Computed values

K2NpO6Sn (Fm-3m) by HSE06 → computed minimum vertical gap between the valence and conduction bands 3.41 eV
CrVO4-type InO4P by GW (G₀W₀@r²SCAN) → computed minimum vertical gap between the valence and conduction bands 5.94 eV, Z factor at the valence band edge 0.80, Z factor at the conduction band edge 0.86, computed band gap with SOC 5.65 eV, computed direct band gap with SOC 5.94 eV [experiment: band gap = 4.5 eV (orthorhombic)]
NaCuZrSe3 (Pnma) by r2SCAN → computed minimum vertical gap between the valence and conduction bands 0.51 eV [experiment: optical gap = 1.0 eV (at an unstated temperature, by diffuse reflectance, on a powder)]
K3NaPa2Te6 (C2/m) by HSE06 → computed minimum vertical gap between the valence and conduction bands 2.50 eV
Cl9CsMn4 (I41/a) by HSE06 → computed minimum vertical gap between the valence and conduction bands 5.30 eV
H2O6P2Zr (P-3) by HSE06 → computed minimum vertical gap between the valence and conduction bands 6.22 eV, computed band gap with SOC 6.22 eV
Cu3Zn(OH)6Cl2 (P-3m1) by r²SCAN+U+rVV10 → computed minimum vertical gap between the valence and conduction bands 2.43 eV
Pb2CoTeO6 (P-1) by HSE06 → computed minimum vertical gap between the valence and conduction bands 3.53 eV, computed band gap with SOC 3.37 eV
HfLi2MgS4 (I-4m2) by HSE06 → computed minimum vertical gap between the valence and conduction bands 1.77 eV, computed band gap with SOC 1.74 eV, computed direct band gap with SOC 1.74 eV
SrSbO2F (P21/m) by HSE06 → computed minimum vertical gap between the valence and conduction bands 4.15 eV, computed band gap with SOC 3.95 eV, computed direct band gap with SOC 4.14 eV
KNpO3 (Pnma) by HSE06 → computed minimum vertical gap between the valence and conduction bands 2.72 eV
Na2SrNpCl8 (P2/m) by HSE06 → computed minimum vertical gap between the valence and conduction bands 2.97 eV
C18H30N12NiO8S6 (P-1) by HSE06 → computed minimum vertical gap between the valence and conduction bands 3.46 eV, computed band gap with SOC 3.43 eV
C14H13ClO4 (P-1) by HSE06 → computed minimum vertical gap between the valence and conduction bands 3.86 eV, computed band gap with SOC 3.80 eV
Ca2ScSbO6 (C2/m) by HSE06 → computed minimum vertical gap between the valence and conduction bands 5.53 eV, computed band gap with SOC 5.53 eV, computed direct band gap with SOC 5.53 eV
CuInS3Sr (Cmcm) by HSE06 → computed minimum vertical gap between the valence and conduction bands 1.58 eV, computed band gap with SOC 1.58 eV
C2Ca (Immm) by HSE06 → computed minimum vertical gap between the valence and conduction bands 3.78 eV, computed band gap with SOC 3.78 eV
INZn2 (Pnma) by HSE06 → computed minimum vertical gap between the valence and conduction bands 2.99 eV, computed band gap with SOC 2.77 eV, computed direct band gap with SOC 2.85 eV
Tl3TmY2Te6 (C2/m) by HSE06 (remark: 4f levels left out) → computed minimum vertical gap between the valence and conduction bands 1.59 eV, computed band gap with SOC 0.87 eV, computed direct band gap with SOC 1.36 eV
F7HfY (P21) by HSE06 → computed minimum vertical gap between the valence and conduction bands 9.19 eV, computed band gap with SOC 9.15 eV, computed direct band gap with SOC 9.16 eV
F6ReTl2 (P-3m1) by r2SCAN → computed minimum vertical gap between the valence and conduction bands 2.64 eV, computed band gap with SOC 2.27 eV
Pb2Se4Si (P21/c) by r²SCAN+rVV10 → computed minimum vertical gap between the valence and conduction bands 1.91 eV, computed band gap with SOC 1.62 eV
C10H12MoO2S4 (P-1) by HSE06 → computed minimum vertical gap between the valence and conduction bands 1.74 eV, computed band gap with SOC 1.74 eV
Cl2FeO2Sn2 (C2/m) by HSE06 → computed minimum vertical gap between the valence and conduction bands 2.99 eV, computed band gap with SOC 2.79 eV